Simulation summary

| compound | space group | system | method | volume [Å^3/atom] | experimental value |
|---|---|---|---|---|---|
| Mg3CdS3Se | Amm2 | - | PET-MAD-S 1.6 (machine-learned potential) | 24.2 | - |
| Heusler FeCo2In | Fm-3m | +2% [111] uniaxial strain | DFT (PBEsol) | 12.8 | unstrained FeCo2In (Fm-3m): volume 11.67 Å³/atom (diffraction) |
| MnFe6Pt2Pd | P4mm | - | DFT (PBEsol) | 12.3 | - |
| TiTaC2 | P4/mmm | - | MACE-MPA-0 (machine-learned potential) | 10.7 | - |
| Mo4SSe5Te2 | Pm | -0.75% [010] uniaxial strain | PET-OMAD-S+D3(BJ) (machine-learned potential) | 19.3 | - |
| Sn3C2Ge | I-4m2 | +1% [110] uniaxial strain | PET-OMAD-S (machine-learned potential) | 19.6 | - |
| alpha-SnO | - | ε_biax = +2.4% in the (001) plane | PBE+D3(BJ) | 18.0 | unstrained SnO (P4/nmm): volume 17.46 Å³/atom (diffraction) |
| TiTaCN | R3m | at 4 GPa | SevenNet-l3i5 (machine-learned potential) | 10.4 | - |
| InGa6Sb7 | Imm2 | +1.5% [010] uniaxial strain | DFT (PBEsol) | 29.6 | - |
| AlB6N7 | Fmm2 | at 2 GPa | PBE+D3(BJ) | 9.0 | - |
| Al3InP4 | Amm2 | +1.5% [100] uniaxial strain | AM05 | 22.1 | - |
| Ge2SbAlS5 | P3m1 | - | DFT (LDA) | 19.3 | - |
| rock salt HfC | Fm-3m | - | DFT (PBEsol) | 12.2 | - |
| MnP-type FeP | - | - | DFT (PBEsol) | 11.0 | volume 11.80 Å³/atom (diffraction) |
| rutile NbO2 | P42/mnm | at 6 GPa | SevenNet-l3i5 (machine-learned potential) | 11.9 | NbO2 (I41/a) at ambient pressure: volume 11.72 Å³/atom (diffraction) |
| cubic RuO4 | - | at 2 GPa | r2SCAN+rVV10 | 13.1 | - |
| zinc blende GaSb | - | - | PW91 | 29.9 | - |
| W2Mo2GeSi7 | P4mm | - | PET-OMat-S (machine-learned potential) | 13.8 | - |
| MgZnO2 | R3m | +3% biaxial strain in the (0001) plane | PET-OMat-S+D3(BJ) (machine-learned potential) | 12.5 | - |
| GaAl3O6 | R3 | - | MACE-MPA-0 (machine-learned potential) | 9.0 | - |
| YAl3O6 | R3 | - | DFT (PBE) | 9.9 | - |
| Pd4S5F3 | Imm2 | at 3 GPa | DFT (PBEsol) | 15.9 | - |
| half-Heusler HfNiSi | - | - | DFT (PBEsol) | 15.7 | - |
| InGaAlAs3 | P3m1 | -0.75% [11-20] uniaxial strain | SevenNet-0 (machine-learned potential) | 25.5 | - |
| InGaSeTe | P-6m2 | at 1 GPa | optB88-vdW | 30.4 | - |
| TaNb2N3 | P-6m2 | +2% [11-20] uniaxial strain | DFT (PBEsol) | 10.8 | - |
| Hf3Nb3Al2C4 | P3m1 | at 4 GPa | DFT (PBEsol) | 13.8 | - |
| MnSeO4 | Cmcm | - | rev-vdW-DF2 | 13.1 | MnSeO4 (Pnma): volume 13.39 Å³/atom (diffraction) |
| orthorhombic WP2 | - | -2.4% [100] uniaxial strain | DFT (LDA) | 14.1 | unstrained WP2 (Cmc21): volume 14.64 Å³/atom (diffraction) |
| NiBr2 | R-3m | ε_biax = +1.6% in the (0001) plane | r2SCAN+rVV10 | 23.9 | unstrained NiBr2 (R-3m): volume 24.21 Å³/atom (diffraction) |
| SnGe6C | P3m1 | +3% [0001] uniaxial strain | DFT (LDA) | 20.5 | - |
| wurtzite InAs | P63mc | - | DFT (PBE) | 29.5 | InAs (F-43m): volume 27.79 Å³/atom (diffraction) |